Experiment gives Ba2YCu4O8 (Cmmm) a volume of 13.47 Å³/atom (diffraction). At the HSE06 hybrid DFT level, Y-124 (Ba2YCu4O8) shows a cell volume per atom of 14 Å^3/atom. Experimentally, CaBr2 (Pnnm) has a volume of 32.74 Å³/atom (diffraction). According to MACE-MPA-0 (a learned potential that was trained on PBE), at its own relaxed structure and not DFT's, CaCl2-type CaBr2 (remark: in space group P4_2/mnm) has a cell volume per atom of 35 Å^3/atom. When TmZn (Pm-3m) is measured, the volume is 21.70 Å³/atom (diffraction). At the r2SCAN meta-GGA level, B2 TmZn shows a cell volume per atom of 21 Å^3/atom. In experiments on Bi2S3 (Pnma), the volume is 25.35 Å³/atom (diffraction). According to rVV10, bismuthinite (Bi2S3) has a cell volume per atom of 26 Å^3/atom. As measured, Zr3Au (Pm-3n) has a volume of 20.64 Å³/atom (diffraction). At the MACE-MPA-0 (a learned potential that was trained on PBE), at its own relaxed structure and not DFT's level, A15 Zr3Au shows a cell volume per atom of 21 Å^3/atom. According to r2SCAN+D4, Nd3Ga3Ge2O10S3 (P-62c) has a cell volume per atom of 15 Å^3/atom. Experimentally, YAlO3 (P63/mmc) has a volume of 12.34 Å³/atom (diffraction). At the RPBE level, hexagonal YAlO3 shows a cell volume per atom of 12 Å^3/atom. Measurements on ErPt2 (Fd-3m) find a volume of 18.11 Å³/atom (diffraction). At the BLYP level, ErPt2 (Fd-3m) shows a cell volume per atom of 20 Å^3/atom. At the optB88-vdW level, Li2EuGeS4 (I-42m) shows a cell volume per atom of 20 Å^3/atom. Experimentally, V2C (Pbcn) has a volume of 10.99 Å³/atom (diffraction). According to r2SCAN+rVV10, V2C (Pbcn) has a cell volume per atom of 11 Å^3/atom. Measurements on V6O13 (C2/m) find a volume of 11.49 Å³/atom (diffraction). At the optB88-vdW level, V6O13 (C2/m) shows a cell volume per atom of 12 Å^3/atom. According to r2SCAN0, Nb2SnC MAX phase (P63/mmc) has a cell volume per atom of 16 Å^3/atom. Measurements on ReCl3 (R-3m) find a volume of 26.13 Å³/atom (diffraction). At the r2SCAN meta-GGA level, ReCl3 (R-3m) shows a cell volume per atom of 28 Å^3/atom. Experimentally, ICl (P21/c) has a volume of 35.72 Å³/atom (diffraction). According to PET-OMATPES (a learned potential that was trained on r2SCAN), at its own relaxed structure and not DFT's, ICl (P2_1/c) has a cell volume per atom of 37 Å^3/atom. In the lab, GdScS3 (Pnma) shows a volume of 21.24 Å³/atom (diffraction). At the BLYP level, GdScS3 (Pnma) shows a cell volume per atom of 23 Å^3/atom. At the HSE06+D3 level, YCu (Pm-3m) shows a cell volume per atom of 20 Å^3/atom. In the lab, CuNb3O8 (P21/c) shows a volume of 11.67 Å³/atom (diffraction). According to r2SCAN meta-GGA, CuNb3O8 (P21/c) has a cell volume per atom of 12 Å^3/atom. Experiment gives AlO(OH) (Pnma) a volume of 7.37 Å³/atom (diffraction). According to r2SCAN meta-GGA, alpha-AlO(OH) has a cell volume per atom of 7 Å^3/atom. Measurements on YCu2 (Imma) find a volume of 18.07 Å³/atom (diffraction). According to optB86b-vdW, YCu2 (Imma) has a cell volume per atom of 18 Å^3/atom. According to r2SCAN-L, pyrite-type ZnS2 has a cell volume per atom of 18 Å^3/atom. Experiment gives LaGaO3 (Pnma) a volume of 11.74 Å³/atom (diffraction). According to PBEsol, at 300 K with vibrations, on the crystal relaxed again in that, orthorhombic perovskite LaGaO3 has a cell volume per atom of 12 Å^3/atom. At the r2SCAN0 level, zinc-blende BeS shows a cell volume per atom of 14 Å^3/atom. As measured, Sn2S3 (Pnma) has a volume of 23.34 Å³/atom (diffraction). At the RPBE level, ottemannite Sn2S3 (Pnma) (remark: it relaxed far from the starting structure) shows a cell volume per atom of 37 Å^3/atom. At the DFT (PBEsol) level, OsGe2 (C2/m) shows a cell volume per atom of 16 Å^3/atom.